First-principles data

We ran LAK on zinc-blende AlP (space group F-43m) and found that its isotropic shear modulus is 56.6 GPa, its isotropic Young's modulus is 140 GPa, its isotropic Poisson's ratio is 0.241, its elastic constant C11 is 143 GPa, its elastic constant C12 is 64.2 GPa and its elastic constant C13 is 64.2 GPa.

We ran AM05 on B1 HfC and found that its isotropic shear modulus is 191 GPa, its isotropic Young's modulus is 459 GPa, its isotropic Poisson's ratio is 0.200, its elastic constant C11 is 552 GPa, its elastic constant C12 is 107 GPa and its elastic constant C13 is 107 GPa. Experimentally, HfC (Fm-3m) has a shear modulus of 195 GPa (B1 NaCl, 298 K), a Young's modulus of 430 GPa, a Poisson's ratio of 0.18 (cubic), a C11 of 500 GPa and a C12 of 114 GPa (B1 NaCl, 298 K).

When beta-LiGaO<sub>2</sub> is calculated with AM05, the isotropic shear modulus is 47.2 GPa, the isotropic Young's modulus is 120 GPa, the isotropic Poisson's ratio is 0.268, the elastic constant C11 is 165 GPa, the elastic constant C12 is 65.5 GPa and the elastic constant C13 is 49.2 GPa.

When TiBe<sub>12</sub> (space group I4/mmm) is calculated with DFT-HSE06, the isotropic shear modulus is 148 GPa, the isotropic Young's modulus is 323 GPa, the isotropic Poisson's ratio is 0.0891, the elastic constant C11 is 376 GPa, the elastic constant C12 is -3.2 GPa and the elastic constant C13 is 25.6 GPa. In the lab, it shows a shear modulus of 127 GPa (ceramic, ultrasonic velocity), a Young's modulus of 282 GPa (D2b) and a Poisson's ratio of 0.099 (D2b).

We ran PBE+U on inverse spinel NiFe<sub>2</sub>O<sub>4</sub> (space group Imma) and found that its isotropic shear modulus is 68.5 GPa, its isotropic Young's modulus is 181 GPa and its isotropic Poisson's ratio is 0.325. In the lab, NiFe2O4 (Fd-3m) shows a shear modulus of 73.4 GPa (polycrystal, 298 K), a Young's modulus of 180 GPa and a Poisson's ratio of 0.327 (polycrystal, 298 K).

When MnV2O4 (space group Fd-3m) is calculated with DFT-PBE, the isotropic shear modulus is 32.5 GPa, the isotropic Young's modulus is 91.7 GPa, the isotropic Poisson's ratio is 0.410, the elastic constant C11 is 200 GPa, the elastic constant C12 is 154 GPa and the elastic constant C13 is 154 GPa.

When Re<sub>2</sub>P (space group Pnma) is calculated with DFT-PBE, the isotropic shear modulus is 185 GPa, the isotropic Young's modulus is 460 GPa, the isotropic Poisson's ratio is 0.244, the elastic constant C11 is 632 GPa, the elastic constant C12 is 203 GPa and the elastic constant C13 is 188 GPa.

We ran HSE06+D3 on fluorite ThO<sub>2</sub> and found that its isotropic shear modulus is 103 GPa, its isotropic Young's modulus is 266 GPa, its isotropic Poisson's ratio is 0.292, its elastic constant C11 is 395 GPa, its elastic constant C12 is 123 GPa and its elastic constant C13 is 123 GPa. In experiments on it, the shear modulus is 97.2 GPa (single crystal, 298 K, Voigt-Reuss-Hill average of ultrasonic single-crystal constants), the Young's modulus is 250 GPa (298 K, isotropic average from single-crystal elastic constants), the Poisson's ratio is 0.297 (polycrystal, 298 K, resonance), the C11 is 367 GPa (fluorite, single crystal, 300 K, ultrasonic pulse-echo) and the C12 is 106 GPa (fluorite, single crystal).

We ran DFT-PBEsol on α-Ti (space group P63/mmc) and found that its isotropic shear modulus is 47.1 GPa, its isotropic Young's modulus is 125 GPa, its isotropic Poisson's ratio is 0.326, its elastic constant C11 is 184 GPa, its elastic constant C12 is 88.4 GPa and its elastic constant C13 is 83.0 GPa. As measured, Ti (P63/mmc) has a shear modulus of 45.6 GPa (α), a Young's modulus of 110 GPa (hcp), a Poisson's ratio of 0.321 (isotropic), a C11 of 162.4 GPa (single crystal), a C12 of 90 GPa (single crystal) and a C13 of 69 GPa (α, hexagonal close-packed, single crystal, 298 K, adiabatic).

We ran DFT-PBE on kagome CsTi<sub>3</sub>Bi<sub>5</sub> and found that its isotropic shear modulus is 12.4 GPa, its isotropic Young's modulus is 31.3 GPa, its isotropic Poisson's ratio is 0.265, its elastic constant C11 is 74.6 GPa, its elastic constant C12 is 31.8 GPa and its elastic constant C13 is 9.4 GPa.

We ran DFT-PBEsol on ZrGeO4 (space group I41/a) and found that its isotropic shear modulus is 90.4 GPa, its isotropic Young's modulus is 239 GPa, its isotropic Poisson's ratio is 0.321, its elastic constant C11 is 406 GPa, its elastic constant C12 is 174 GPa and its elastic constant C13 is 136 GPa.

We ran rVV10 on akimotoite (MgSiO<sub>3</sub>) and found that its isotropic shear modulus is 117 GPa, its isotropic Young's modulus is 290 GPa, its isotropic Poisson's ratio is 0.245, its elastic constant C11 is 413 GPa, its elastic constant C12 is 137 GPa and its elastic constant C13 is 72.2 GPa. Experimentally, MgSiO3 (R-3) has a shear modulus of 132 GPa (single crystal, Brillouin spectroscopy at room conditions), a Poisson's ratio of 0.24 (akimotoite), a C11 of 472 GPa (ilmenite structure, 298 K), a C12 of 168 GPa (ilmenite structure, 298 K) and a C13 of 70 GPa (ilmenite, single crystal). Experimentally, MgSiO3 (phase not stated) has a Young's modulus of 90 GPa (ceramic).

We ran BLYP on A-type La<sub>2</sub>O<sub>3</sub> and found that its isotropic shear modulus is 30.9 GPa, its isotropic Young's modulus is 84.6 GPa, its isotropic Poisson's ratio is 0.368, its elastic constant C11 is 184 GPa, its elastic constant C12 is 109 GPa and its elastic constant C13 is 71.0 GPa.

We ran DFT (LDA) on monoclinic Cu<sub>2</sub>GeS<sub>3</sub> (space group Cc) and found that its isotropic shear modulus is 39.4 GPa, its isotropic Young's modulus is 104 GPa, its isotropic Poisson's ratio is 0.317, its elastic constant C11 is 162 GPa, its elastic constant C12 is 67.6 GPa and its elastic constant C13 is 58.0 GPa.

We ran BLYP on mullite-type Bi<sub>2</sub>Ga<sub>4</sub>O<sub>9</sub> and found that its isotropic shear modulus is 47.5 GPa, its isotropic Young's modulus is 119 GPa, its isotropic Poisson's ratio is 0.254, its elastic constant C11 is 120 GPa, its elastic constant C12 is 56.3 GPa and its elastic constant C13 is 43.0 GPa.

When buetschliite (K<sub>2</sub>Ca(CO<sub>3</sub>)<sub>2</sub>) is calculated with DFT-PBEsol, the isotropic shear modulus is 23.1 GPa, the isotropic Young's modulus is 59.7 GPa, the isotropic Poisson's ratio is 0.295, the elastic constant C11 is 120 GPa, the elastic constant C12 is 38.2 GPa and the elastic constant C13 is 28.3 GPa.

We ran HSE06+D3 on zinc-blende SiC and found that its isotropic shear modulus is 207 GPa, its isotropic Young's modulus is 482 GPa, its isotropic Poisson's ratio is 0.167, its elastic constant C11 is 426 GPa, its elastic constant C12 is 150 GPa and its elastic constant C13 is 150 GPa. In the lab, it shows a shear modulus of 168.3 GPa (β, cubic), a Young's modulus of 410 GPa (beta, ceramic, sintered), a Poisson's ratio of 0.19 (β), a C11 of 390 GPa (cubic) and a C12 of 142 GPa (zinc blende (3C, beta), quoted earlier experiment).